Simulation summary

According to r2SCAN, Ra2LaPaO6 (space group C2/m) has a calculated band gap of 3.71 eV.
According to r2SCAN, Zr6Ti7B16 (space group Immm) has a formation energy of -0.88 eV per atom.
According to r2SCAN+U, CsCuCoF6 (space group C2/c, no. 15) has a spin polarisation of a current along its best direction of 0.0 %, a largest altermagnetic splitting of 0.00 eV and a mean altermagnetic splitting of 0.000 eV.
At the r2SCAN level, LaNiRuP2 (space group I-4m2, no. 119) shows a density of 7.00 g/cm³, an energy above competing phases of 67 meV/atom, a cohesive energy of 5.38 eV/atom and a states at Fermi level of 0.67 per eV per atom.
At the r2SCAN level, TlSnI3 (space group Imma, no. 74) shows a volume of 44.3 Å³ per atom.
At the r2SCAN level, CsIn4S5 (space group C2/m, no. 12) shows a volume of 27.0 Å³ per atom.
In experiments on SrGe2 (P-3m1), the volume is 25.11 Å³/atom (diffraction). According to r2SCAN, EuGe2-type SrGe2 has a volume of 25.4 Å³ per atom.
At the r2SCAN+U+rVV10 level, LiMnTcBr6 (space group P312, no. 149) (remark: the magnetic order is undecided) shows a magnetic moment of 0.00 μB per atom.
At the r2SCAN+rVV10 level, PbC6ClF (space group P-1) shows a bulk modulus of 83 GPa.
According to r2SCAN, Na2ThF6 (space group Immm, no. 71) has a volume of 14.3 Å³ per atom.
At the r2SCAN level, Cs2AlTaO5 (space group P4/nmm) shows a calculated least direct gap of 2.14 eV and a calculated band gap with spin-orbit coupling of 2.06 eV.
According to r2SCAN+rVV10, double perovskite Cs2NaLaCl6 has a volume of 32.4 Å³ per atom.
According to r2SCAN+rVV10, PdAl2S4 (space group I4/m, no. 87) has a magnetic moment of 0.00 μB per atom.
According to r2SCAN+U, KCrV3O5 (space group Pm, no. 6) (remark: the magnetic order is undecided) has a largest atomic moment of 2.46 μB and a magnetisation of 0.00 T.
At the HSE06 level, Ba2FeSbO6 (space group P4/mmm, no. 123) shows a largest atomic moment of 4.01 μB, a magnetisation of 0.00 T and a lead of parallel spins over the best other order of -110 meV per magnetic atom.
At the HSE06 level, In3AlP4 (space group Pm, no. 6) shows a magnetic moment of 0.00 μB per atom.
At the PBE level, Cs3MnFeS4 (space group P1) shows a largest atomic moment of 3.27 μB, a magnetisation of 0.00 T and a lead of parallel spins over the best other order of -640.2 meV per magnetic atom.
At the r2SCAN level, RhPdAs (space group P-62m) shows a bulk modulus of 190 GPa.
At the r2SCAN level, Li2CrN2 (space group P4_2/nmc, no. 137) shows a density of 3.32 g/cm³, an energy above competing phases of 199 meV/atom, a cohesive energy of 3.85 eV/atom and a states at Fermi level of 0.16 per eV per atom.
At the r2SCAN level, D03 LaMg3 shows a density of 3.33 g/cm³, an energy above competing phases of -24 meV/atom, a cohesive energy of 2.42 eV/atom and a states at Fermi level of 0.47 per eV per atom.
At the r2SCAN level, SrCo2H6 (space group P-31m, no. 162) (remark: the magnetic order is undecided) shows a largest atomic moment of 0.94 μB, a magnetisation of 0.00 T, a size of the spin polarisation at Fermi level of 0.0 % and a lead of parallel spins over the best other order of -1 meV per magnetic atom.
At the r2SCAN+U+rVV10 level, MnTaO4 (space group P-1, no. 2) shows a volume of 10.9 Å³ per atom.
At the r2SCAN level, NaNb(BO3)2 (space group R-3, no. 148) shows a density of 3.55 g/cm³, an energy above competing phases of 27 meV/atom and a cohesive energy of 6.34 eV/atom.
According to r2SCAN+U, MnAsO2F (space group Pmn21) has a magnetic moment of 0.00 μB per atom.
According to r2SCAN+rVV10, B3Se2S3I (space group P21/m) has a formation energy of -0.29 eV per atom.
At the r2SCAN+rVV10 level, Ta5Ni13Se2 (space group Immm, no. 71) (no spin) shows a formation energy of -0.37 eV per atom.
According to r2SCAN, Ti2TaN3 (space group Immm, no. 71) has a magnetic moment of 0.00 μB per atom.
According to r2SCAN+U, NiTeO3·H2O (space group P2_1, no. 4) has a density of 4.27 g/cm³ and an energy above competing phases of 14 meV/atom.
Experimentally, BaGa(BO3)F2 (P63/m) has a volume of 12.54 Å³/atom (diffraction). According to r2SCAN+rVV10, BaGa(BO3)F2 (space group P6_3/m, no. 176) has a volume of 12.2 Å³ per atom.
Experiment gives PrMg3 (Fm-3m) a volume of 25.48 Å³/atom (diffraction). According to r2SCAN+rVV10, D03 PrMg3 has a volume of 25.4 Å³ per atom.
At the PBE level, NaBa2CuO3 (space group P4/mmm, no. 123) shows a calculated least direct gap of 2.01 eV.
According to r2SCAN, Co2GaAl4 (space group Cmcm, no. 63) has a volume of 13.5 Å³ per atom.